Calculated properties

| Formula | Space group | System | Functional | Remark | Result | observed |
|---|---|---|---|---|---|---|
| BiSb3O6 | Pc | - | HSE06 | - | calculated band gap 3.18 eV | - |
| Ge2SO3 | P2_1 | - | r²SCAN | - | hole mass (harmonic mean over directions) 3.199 m_e; highest zone-centre vibration of the computed cell 918.8 cm⁻¹; energy of mixing from GeO2 and GeS2 in the P41212 structure 34.35 meV/atom | - |
| ZrOHI | R-3m | pressure: 4 GPa | PET-OMAD-S+D3(BJ) (machine-learned potential) | - | volume 14.1 Å³ per atom | - |
| TlCl2Br | Cm | at 1.5 GPa | HSE06+D3 | without LO-TO splitting | highest zone-center phonon 252 cm⁻¹ | - |
| zinc tin diarsenide | R3m | - | HSE06 | - | volume 25.5 Å³ per atom | ZnSnAs2 (I-42d): volume = 25.04 Å³/atom (diffraction) |
| LaCuP | I4_1md | - | PBEsol | - | phonon-limited resistivity at 300 K 63.8 μΩ cm | - |
| ordered PbSe0.5S0.25Te0.25 | Cm | +2% [001] uniaxial strain | PET-MAD-S 1.6 (machine-learned potential) | - | energy relative to the unstrained cell 1.501 meV/atom; uniaxial stress, positive in tension 0.781 GPa | - |
| Ga2SnI6 | R3 | - | PBEsol+D3(BJ) | doubtful: it includes the strain energy of another functional's geometry | formation energy -0.80 eV per atom | - |
| AuIn | P4/nmm | - | r²SCAN | doubtful | density 11.83 g/cm³ | - |
| F | C2/m | at 1.5 GPa | HSE06+D3 | - | calculated band gap 5.89 eV | - |
| Sb2Se2Te | R3m | -3% [0001] uniaxial strain | rVV10 | - | volume 29.6 Å³ per atom | unstrained Sb2Se2Te (R3m): volume = 28.79 Å³/atom (diffraction) |
| Co3GaAl2 | P4/mmm | - | rSCAN | - | volume 11.3 Å³ per atom | - |